First-principles data

compound & symmetry & method & electronic contribution to the dielectric constant from r2SCAN & measured \\
\hline
monoclinic ZrNa2S3 & No. 12 & r2SCAN meta-GGA & 5.54 & - \\
AgZnGaTe3 & Cm & r2SCAN meta-GGA & 9.46 & - \\
Rb2Sn(OH)6 & R-3 & r2SCAN meta-GGA & 2.66 & - \\
monoclinic Cu2Ba2O3 & No. 12 & r2SCAN meta-GGA & 4.21 & - \\
tetragonal ZnMg3O4 & No. 139 & r2SCAN meta-GGA & 3.40 & - \\
rhombohedral GaCdAsS & No. 160 & r2SCAN meta-GGA & 8.44 & - \\
tetragonal In2TeS2 & No. 109 & r2SCAN meta-GGA & 5.52 & - \\
BaZnOS & Cmcm & r2SCAN meta-GGA & 4.75 & - \\
monoclinic Ca2Si5N8 & No. 9 & r2SCAN meta-GGA & 4.06 & - \\
cubic TaAg3Se4 & No. 215 & r2SCAN meta-GGA & 5.17 & - \\
tetragonal CdSiP2 & No. 122 & r2SCAN meta-GGA & 9.60 & - \\
zinc-blende MgSe & - & r2SCAN meta-GGA & 4.24 & MgSe (rock-salt, Fm-3m): electronic permittivity 5.95 \\
SrY2O4 & Pnma & r2SCAN meta-GGA & 3.85 & - \\
tetragonal Ga2TeS2 & No. 109 & r2SCAN meta-GGA & 5.84 & - \\
scheelite-type ReNaO4 & - & r2SCAN meta-GGA & 3.02 & - \\
monoclinic ZnMg2S3 & No. 9 & r2SCAN meta-GGA & 4.24 & - \\
rhombohedral SmNaS2 & No. 166 & r2SCAN meta-GGA & 4.90 & - \\
Ti3Sn7O20 & Cmmm & r2SCAN meta-GGA & 4.79 & - \\
Zn3BeS4 & I-42m & r2SCAN meta-GGA & 5.33 & - \\
hexagonal Ca3SbBO3 & No. 194 & r2SCAN meta-GGA & 4.99 & - \\
Mg5SeS4 & I4/mmm & r2SCAN meta-GGA & 5.06 & - \\
monoclinic ZrBiO4 & No. 13 & r2SCAN meta-GGA & 6.88 & - \\
cubic Ti2Sc2O7 & No. 227 & r2SCAN meta-GGA & 5.89 & - \\
orthorhombic GaLiO2 & No. 33 & r2SCAN meta-GGA & 3.11 & electronic permittivity 2.99 (along a, spectroscopic ellipsometry) \\
Ca4CdSe5 & R3m & r2SCAN meta-GGA & 4.14 & - \\
MgB4 & Pnma & r2SCAN meta-GGA & 10.52 & - \\
sphalerite ZnTe & - & r2SCAN meta-GGA & 7.82 & electronic permittivity 7.28 (300 K) \\
rhombohedral WSn3O6 & No. 148 & r2SCAN meta-GGA & 9.63 & - \\
AgGaTe2 & I-42d & r2SCAN meta-GGA & 9.99 & electronic permittivity 11.86 (chalcopyrite, in the basal plane) \\
monoclinic V2O5 & No. 12 & r2SCAN meta-GGA & 5.18 & V2O5 (Pmmn): electronic permittivity 4 \\
tetragonal ZnHgMg2Se4 & No. 121 & r2SCAN meta-GGA & 5.93 & - \\
trigonal Sn3GeO8 & No. 154 & r2SCAN meta-GGA & 3.37 & - \\